| Crystal | Symmetry | Case | Functional | Remark | Result | experimental value |
|---|---|---|---|---|---|---|
| monoclinic YScIn2N4 | No. 6 | +1.5% equibiaxial strain in (001) | DFT (r2SCAN) | - | hole mass (harmonic mean over directions) 0.688 m_e; energy relative to the unstrained cell 6.914 meV/atom; mean in-plane stress, positive in tension 5.885 GPa | - |
| Al3Ta3N8 | Pm | - | DFT-PBEsol | - | formation energy -1.04 eV per atom | - |
| Mn2CoNiP2 | Pmn21 | +3% biaxial strain in the (001) plane | DFT-PBEsol | - | longest distance from Co to its first shell of neighbours 2.748 Å; strain normal to the (001) plane -2.051 % | - |
| hexagonal NbSiC2 | No. 186 | - | rSCAN | - | density of states within about 0.2 eV of the Fermi level 0.392 states/eV per atom | - |
| monoclinic In2GaAlO6 | No. 8 | - | SevenNet-0 (machine-learned potential) | - | lowest optical phonon at the zone centre (negative if imaginary) -91.29 cm⁻¹ | - |
| trigonal HgZnSe2 | No. 156 | - | PBE+D3(BJ) | - | volume 26.0 Å³ per atom | - |
| monoclinic HfWTi2O8 | No. 6 | -0.5% equibiaxial strain in (001) | SevenNet-0 (machine-learned potential) | - | volume 11.6 Å³ per atom | - |
| tetragonal SbO2 (antimony(III,V) oxide) | No. 136 | - | DFT-PBEsol | - | formation energy -1.30 eV per atom | Sb2O4 (phase not stated): formation enthalpy = -213 kcal/mol, or -1.54 eV/atom (298 K) |
| triclinic TaNbP2 | No. 1 | - | DFT (r2SCAN) | - | calculated band gap 0.00 eV | - |
| tetragonal Rb2Ca2AsSb | No. 99 | +1.5% equibiaxial strain in (001) | DFT-PBEsol | - | lowest optical phonon at the zone centre (negative if imaginary) 38.67 cm⁻¹ | - |
| ZnO | F-43m | - | HSE06@PBE | - | calculated smallest direct gap 2.554 eV | band gap = 3.27 eV (zinc blende) |
| NbW3Se8 | Pmm2 | - | DFT (LDA) | - | density of states within about 0.4 eV of the Fermi level 0.254 states/eV per atom | - |
| zinc-blende GaAs | F-43m | -1.5% biaxial strain in the (001) plane | DFT (r2SCAN) | without LO-TO splitting | highest zone-center phonon frequency 271 cm⁻¹ | unstrained GaAs (F-43m): highest zone-centre phonon = 269.1 cm⁻¹ (polycrystal, 295 K, micro-Raman) |
| trigonal Mg4S3Te | No. 156 | - | DFT-PBEsol | - | formation energy -1.22 eV per atom | - |
| rhombohedral Pb2SSe | No. 166 | - | DFT (LDA) | - | shear modulus (Hill average) 35.64 GPa; Young's modulus (Hill average) 89.71 GPa; elastic constant C11 107.4 GPa; elastic constant C12 31.18 GPa; elastic constant C13 47.63 GPa | - |
| monoclinic TaWSe4 | No. 12 | +3% axial strain in the [001] direction | r2SCAN+rVV10 | doubtful | density of states within about 0.4 eV of the Fermi level 0.423 states/eV per atom | - |